Calculated properties

When ordered Sr0.8Ca0.2O (space group I4/m) is calculated with PBEsol, the bulk elastic modulus is 97 GPa. We ran PBEsol on FeCoNi3 (space group R3m) (at 4 GPa) and found that its V/N is 10.3 Å^3/atom. We ran r2SCAN on ordered Ga0.5Al0.5Sb (space group P-4m2) (P-4m2 order with 22% unlike pairs) and found that its enthalpy of formation is -0.24 eV atom⁻¹. When Hf4MoGa (space group P4/mcc) (on the lattice of Hf4FeGa) is calculated with r2SCAN, the mean distance to the closest neighbouring atom is 2.774 Å and the mean distance between the molybdenum site and the 10 closest atoms is 2.774 Å. We ran r2SCAN on Bi4Cd2CaBa (space group Imma) and found that its density is 7.950 g cm⁻³, its mean distance to the closest neighbouring atom is 3.177 Å, its lattice parameter along the a axis is 6.575 Å, its cell length b is 6.636 Å, its c is 23.71 Å and its mean distance between the cadmium site and the 8 closest atoms is 3.175 Å. When SnRaF6 (space group R-3) is calculated with PET-MAD-S 1.6+D3(BJ) (machine-learned potential), the enthalpy of formation is -3.44 eV atom⁻¹. When Cu4Au3Rh (space group I4/mmm) is calculated with HISS (remark: without LO-TO splitting), the highest phonon wavenumber at q = 0 (without LO–TO splitting) is 215 cm^-1. We ran HSEsol+SOC on CdZnFr2As2 (space group P-6m2) (remark: doubtful: the gap is so narrow that the bands may be crossed or inverted) and found that its calculated E_g (direct) is 0.063 eV. When Ag3CdTi4Zr4 (space group I4mm) is calculated with PBEsol, the mean density of states in a window of roughly ±0.4 eV centred on E_F is 0.918 states/eV per atom. When AlSc2YN4 (space group C2/m) (+2% biaxial strain in the (010) plane, other dimensions held) is calculated with r2SCAN, the mean distance to the closest neighbouring atom is 2.214 Å, the shortest center-to-vertex distance in the Sc coordination polyhedron is 2.198 Å and the maximum distance from Sc to its first-shell neighbors is 2.435 Å. We ran SG4 on C12H14N4O6Zn (space group P-1) (at 2 GPa) and found that its electron effective mass m* is 1.63 mₑ. When VSi2 (space group Fm-3m) is calculated with rSCAN, the total magnetic moment per atom is 0.79 μ_B/atom. When chalcopyrite CdGeP2 (space group I-42d) is calculated with r2SCAN, the calculated energy band gap is 1.24 eV. Experiment gives it a band gap of 1.8 eV (chalcopyrite, 298 K). We ran PBEsol on LaCsGe2O6 (space group P4/mmm) (on the lattice of CsLaSn2O6) and found that its mean density of states in a window of roughly ±0.2 eV centred on E_F is 0.224 states/eV per atom. When Al4RhNi (space group P3m1) is calculated with PET-OMat-S (machine-learned potential), the enthalpy of formation is -0.40 eV atom⁻¹. When TaZr5Si4 (space group P4/m) (-1.2% biaxial strain in the (001) plane) is calculated with BEEF-vdW, the mean density of states in a window of roughly ±0.2 eV centred on E_F is 0.625 states/eV per atom. We ran r2SCAN on Co4Fe5Si3 (space group Imm2) and found that its calculated energy band gap is 0.00 eV. We ran PBEsol on Zr3MoSe6 (space group R-3) and found that its enthalpy of formation is -1.15 eV atom⁻¹. We ran r2SCAN on ordered TlBr0.8I0.2 (space group C2/m) and found that its lattice parameter along the a axis is 15.80 Å, its cell length b is 4.784 Å, its c is 11.68 Å, its density is 6.343 g cm⁻³, its mean distance to the closest neighbouring atom is 3.340 Å and its ∠(a, c) of the conventional cell is 119.4 degrees. When BiBa2KO5 (space group Immm) (-1.5% biaxial strain in the (010) plane, other dimensions held) is calculated with HSE06, the electron effective mass m* is 0.69 mₑ. We ran r2SCAN on BeAg2GeO4 (space group I-4) and found that its calculated energy band gap is 1.04 eV. We ran HSE06+D3 on W2HfS8 (space group P-3m1) (remark: doubtful: it relaxed to a cell whose proportions differ from the given one's by over 8%) and found that its V/N is 27.5 Å^3/atom. When Co4Sc3LaGe2Si2 (space group I4mm) (-3% biaxial strain in the (001) plane, other dimensions held) is calculated with PBEsol, the mean density of states in a window of roughly ±0.4 eV centred on E_F is 0.788 states/eV per atom, the strain energy per atom is 24.38 meV per atom and the mean in-plane stress (negative in compression) is -8.759 GPa. We ran r2SCAN on GaFe4V3 (space group Pmmm) (remark: doubtful) and found that its mean density of states in a window of roughly ±0.2 eV centred on E_F is 0.840 states/eV per atom, its DOS spin polarization near E_F is -5.64 %, its maximum local spin moment is 2.509 μB and its M_orb for the most magnetic atomic species is 0.057 μB. We ran r2SCAN on Ni3Li2As (space group R-3m) and found that its mean density of states in a window of roughly ±0.2 eV centred on E_F is 0.485 states/eV per atom. When Al2GaSc3N6 (space group Cm) is calculated with PET-MAD-S 1.6+D3(BJ) (machine-learned potential), the V/N is 12.0 Å^3/atom. We ran r2SCANh on Zn2MgSSe2 (space group Cmc21) and found that its calculated energy band gap is 3.31 eV. We ran r2SCAN on Sr3MnN3 (space group P63/m) and found that its lattice parameter along the a axis is 7.669 Å, its c is 5.261 Å, its density is 4.459 g cm⁻³, its mean distance to the closest neighbouring atom is 2.130 Å, its shortest center-to-vertex distance in the Sr coordination polyhedron is 2.649 Å and its maximum distance from Sr to its first-shell neighbors is 2.847 Å. Experimentally, it has a = 7.642 Å. When Y2ZnSiN4 (space group I-42m) is calculated with SevenNet-0 (machine-learned potential), the lowest zone-center optical phonon frequency (negative if imaginary) is 123.0 cm^-1. When Zn4Nb (space group R-3m) (on the lattice of NbAu4) is calculated with HSE06, the mean density of states in a window of roughly ±0.2 eV centred on E_F is 0.526 states/eV per atom. When IrPt2AgAl4 (space group Pmmm) is calculated with LDA (remark: doubtful: it includes the strain energy of another functional's geometry), the enthalpy of formation is -0.72 eV atom⁻¹. We ran PBEsol on SnMoS2Te2 (space group P-3m1) (on the lattice of ZrSnS2Te2) and found that its DOS spin polarization near E_F is 46.30 % and its maximum local spin moment is 1.685 μB.